HSE06 predicts that Zr<sub>6</sub>GaSi in Pm-3 (using the Nb<sub>6</sub>GaSi cell parameters) has an electronic DOS in a window of about ±0.2 eV centered on the Fermi energy of 0.953 states/eV per atom.
rev-vdW-DF2 gives MgLa<sub>2</sub>SiO<sub>6</sub> in R-3 (remark: doubtful: it includes the strain energy of another functional's geometry) a formation energy from the elements of -3.42 eV per atom.
MS2 gives IrPdO<sub>4</sub> in Cmmm (under biaxial strain of +0.75% in the (001) plane) a magnetic moment of 0.20 μ_B/atom.
r2SCAN0 gives MgTe in R3m (remark: doubtful: the k-mesh, or the interpolation on it, may be too coarse) a calculated lowest direct bandgap of 4.258 eV. As measured, MgTe (F-43m) has a band gap of 3.5 eV (quoted in the Experimental column of Table 1).
PET-OMat-S (machine-learned potential) predicts that Ga2AlAsSb2 in P3m1 (remark: without LO-TO splitting) has a highest-frequency Γ mode without LO–TO splitting of 317 cm⁻¹.
PBEsol predicts that Mg2CdTe3 in Cc has a static relative permittivity of 8.9.
LDA predicts that Li<sub>3</sub>LaSb<sub>2</sub> in P-3m1 has a volume per atom of 21.6 Å³ per atom.
r2SCAN predicts that NbGeAs in P4/nmm has a phonon-limited basal-plane resistivity at 300 K of 59.35 uOhm cm, a c-axis electron-phonon resistivity at 300 K of 83.21 uOhm cm, an electron-phonon coupling constant λ of 0.420 and an electronic mean free path at T = 300 K of 5.569 nm.